MoTiTa in P3m1, trigonal
functional: PET-OMat-S (machine-learned potential)
remark: without LO-TO splitting
highest optical phonon frequency at Γ: 206 1/cm

GeSi3 in P3m1, +0.8% biaxial strain in the (0001) plane
functional: GGA-PBEsol
remark: without LO-TO splitting
highest optical phonon frequency at Γ: 482 1/cm
measured: Si0.75Ge0.25 (diamond-type random alloy, Fd-3m): highest zone-centre phonon = 502 cm⁻¹ (film, 300 K, Raman scattering)